Simulation summary

formula; space group; case; functional; remark; result; measured
Al2NP; P3m1; -; MACE-MPA-0 (machine-learned potential); -; lowest optical phonon at the zone centre (negative if imaginary) 161.8 cm⁻¹; -
wurtzite boron nitride; -; -; LDA; -; energy of formation -1.6 eV per atom; formation enthalpy = -263.2 kJ/mol (powder, 298.15 K, fluorine bomb calorimetry)
CaPbTi2O6; P4mm; +2.4% uniaxial strain along [110]; LDA; -; "energy relative to the unstrained cell 5.085 meV/atom; uniaxial stress, positive in tension 5.901 GPa"; -
GaAl2N3; C222; at a pressure of 5 GPa; PBEsol; -; volume 11 Å³ per atom; -
CaMnFeAs2; I-4m2; -; PBE; -; net moment 0.5 μB per atom; -
rock-salt scandium monosulfide; -; (001) in-plane biaxial strain of +2%; SCAN; -; calculated band gap 0.0 eV; unstrained ScS (Fm-3m): band gap = 0 eV (metallic, no gap)
SiGe; P21/m; +2.4% biaxial strain in the (001) plane; B3LYP; -; calculated band gap 1.4 eV; Si0.5Ge0.5 (alloy, amorphous): optical gap = 1.43 eV (film, hydrogenated a-Si,Ge:H, about 50 at.% Ge, magnetron sputtered, Tauc plot)
rock-salt molybdenum mononitride; -; -; WC; doubtful: it includes the strain energy of another functional's geometry; energy of formation -0.2 eV per atom; MoN (phase not stated): formation enthalpy = -70 kJ/mol
SiGe2N4; I-42d; -1% biaxial strain in the (001) plane; PBEsol; -; calculated smallest direct gap 2.817 eV; -
Pt7NiGe4Si4; Pm; -; SevenNet-l3i5 (machine-learned potential); -; volume 16 Å³ per atom; -
CoCuAl2; P-6m2; -; EAM (force field); "doubtful: it relaxed to a cell whose proportions differ from the given one's by over 8%; without LO-TO splitting"; top optical phonon 303 cm⁻¹; -
chromium mononitride (CrN); Fm-3m; in the unit cell of NbN; PBEsol; -; "density of states within about 0.2 eV of the Fermi level 0.873 states/eV per atom; spin polarisation near the Fermi level 79.32 %; largest spin moment on one atom 2.667 μB"; unstrained CrN (Fm-3m): ordered moment = 2.4 μB (for Cr, in the orthorhombic phase below the Néel point, by neutron diffraction)
Pb2ZrSnO6; P4mm; under uniaxial strain of -1.2% in the [001] direction; PBE; -; calculated smallest direct gap 2.515 eV; -
4H-SiC; P63mc; -3% biaxial strain in the (0001) plane; PBE; -; mean electron mass 0.34 electron masses; unstrained SiC (4H, P63mc): electron mass = 0.36 m_e (conductivity)
NaAsS2; R-3m; at a pressure of 4.5 GPa; PBEsol; -; "shear modulus (Hill average) 41.99 GPa; Young's modulus (Hill average) 105.8 GPa; elastic constant C11 144.7 GPa; elastic constant C12 38.93 GPa; elastic constant C13 48.19 GPa"; -
NbCoSi; P-62m; +2.25% shear strain between [0001] and [1-100]; r2SCAN; -; "mean distance to the nearest neighbour 2.426 Å; shortest distance from Si to its first shell of neighbours 2.344 Å; longest distance from Si to its first shell of neighbours 2.620 Å"; -
IrPt7Si8; Pm; -; r²SCAN+rVV10; -; calculated band gap 0.0 eV; -
PbHgSe2; P-6m2; -; r²SCAN+rVV10; doubtful: it includes the strain energy of another functional's geometry; energy of formation -0.2 eV per atom; -
CdZnGa4O8; F-43m; -; SCAN; -; energy of formation -1.9 eV per atom; -
TiSn2S6; -; free-standing 2D crystal, both in-plane lattice constants changed by -0.75%; PET-OMat-S (machine-learned potential); -; "energy relative to the unstrained cell 1.105 meV/atom; mean in-plane stress, positive in tension -0.631 N/m"; -
palladium thiophosphate (Pd3P2S8); P-3m1; under uniaxial strain of +3% in the [1-100] direction; HSE06@PBE; -; calculated band gap 2.5 eV; unstrained Pd3P2S8 (P-3m1): optical gap = 2.2 eV (approximate value)
YScGaN3; Imm2; -; PBE; -; mean electron mass 0.37 electron masses; -
TiBiLa2O6; R3; -; PBEsol; -; volume 16 Å³ per atom; -
Cr3Se4; -; free-standing 2D crystal, uniaxial Δa/a0 = +2%, with a the shortest lattice vector; PW91; -; net moment 1.4 μB per atom; -
SnZrSe4; I-4; -; PBE; doubtful; hole mass (harmonic mean over directions) 0.932 m_e; -
lutetium niobate (LuNbO4); P-4m2; -; PBEsol; without LO-TO splitting; top optical phonon 656 cm⁻¹; -
lead scandium tantalate (Pb2ScTaO6); Amm2; -; SevenNet-l3i5+D3(BJ) (machine-learned potential); -; volume 14 Å³ per atom; -
BaScGa8; C2/m; -; PBEsol; -; volume 20 Å³ per atom; -
As2Se3; C2/m; +3% biaxial strain in the (100) plane; PBE+D3(BJ); -; "lattice constant a 13.05 Å; lattice constant b 3.861 Å; lattice constant c 9.556 Å; density 5.380 g/cm³; mean distance to the nearest neighbour 2.540 Å; shortest distance from Se to its first shell of neighbours 2.455 Å"; "As2Se3 (C2/m): a = 13.37, b = 3.73, c = 9.31 Å (powder, diffraction, on the paper's own axes); unstrained As2Se3 (amorphous): density = 4.62 g/cm³ (290 K)"
Pt3SSe5; P3m1; (0001) in-plane biaxial strain of +2%; PBE+D3(BJ); -; calculated band gap 0.0 eV; -
TiCuRu2; R3m; -; PET-OMat-S (machine-learned potential); without LO-TO splitting; top optical phonon 238 cm⁻¹; -
LiVOS; P3m1; -; PBEsol; -; mean Fermi velocity 2.478 10⁵ m/s; -